First-principles data

At the r²SCAN+D4 level, trigonal InGaSSe (#156) (+3.6% (0001) biaxial strain) (remark: without LO-TO splitting) shows a highest Γ-point phonon frequency of 287 cm^-1.
According to CHGNet 0.3.0 (machine-learned potential), tetragonal Zn2SeS (#115) (+1% (001) biaxial strain) (remark: without LO-TO splitting) has a highest Γ-point phonon frequency of 236 cm^-1.
At the MACE-MPA-0 (machine-learned potential) level, orthorhombic Fe2CoPt3Ni2 (#25) (remark: without LO-TO splitting) shows a highest Γ-point phonon frequency of 233 cm^-1.
According to DFT-PBEsol, marcasite-type OsP2 (remark: without LO-TO splitting) has a highest Γ-point phonon frequency of 537 cm^-1.
At the rigid-ion Morse (force field) level, orthorhombic GeSiO4 (#65) (uniaxial [010] strain of +3%) (remark: without LO-TO splitting) shows a highest Γ-point phonon frequency of 980 cm^-1.
In the lab, ZrGeO4 (I41/a) shows a highest zone-centre phonon of 802 cm⁻¹ (powder, Raman spectroscopy). According to rigid-ion Morse (force field), tetragonal ZrGeO4 (#119) (remark: doubtful: it relaxed to a cell whose proportions differ from the given one's by over 8%; without LO-TO splitting) has a highest Γ-point phonon frequency of 981 cm^-1.
According to SevenNet-0 (machine-learned potential), AsSbO4 (Pnna) (remark: without LO-TO splitting) has a highest Γ-point phonon frequency of 790 cm^-1.
According to DFT-PBEsol, tetragonal K3Ta2NbS9 (#123) (remark: without LO-TO splitting) has a highest Γ-point phonon frequency of 411 cm^-1.
According to DFT-PBE, rhombohedral MgZnO2 (#160) (uniaxial [11-20] strain of +1.2%) (remark: without LO-TO splitting) has a highest Γ-point phonon frequency of 526 cm^-1.
Experimentally, KBr (Fm-3m) has a highest zone-centre phonon of 115 cm⁻¹ (film, far-infrared transmission). At the PBE+D3(BJ) level, B2 KBr (remark: without LO-TO splitting) shows a highest Γ-point phonon frequency of 95 cm^-1.
At the PET-OMat-S (machine-learned potential) level, monoclinic HfW2TiO8 (#10) (remark: doubtful: it relaxed to a cell whose proportions differ from the given one's by over 8%; without LO-TO splitting) shows a highest Γ-point phonon frequency of 768 cm^-1.
At the rev-vdW-DF2 level, 1T-SnSe2 (+1.5% (0001) biaxial strain) (remark: without LO-TO splitting) shows a highest Γ-point phonon frequency of 220 cm^-1.
Experimentally, CaS (Fm-3m) has a highest zone-centre phonon of 232 cm⁻¹ (infrared spectroscopy). According to DFT-r2SCAN, rock-salt CaS (Fm-3m) (remark: without LO-TO splitting) has a highest Γ-point phonon frequency of 229 cm^-1.
At the WC level, monoclinic Al2TaNbO8 (#8) (remark: without LO-TO splitting) shows a highest Γ-point phonon frequency of 949 cm^-1.
At the PET-MAD-S 1.6+D3(BJ) (machine-learned potential) level, trigonal InGa3S4 (#156) (remark: without LO-TO splitting) shows a highest Γ-point phonon frequency of 352 cm^-1.
According to DFT (LDA), hexagonal TiAl (#187) (biaxially strained by -3% in the (0001) plane, cell otherwise fixed) (remark: without LO-TO splitting) has a highest Γ-point phonon frequency of 372 cm^-1.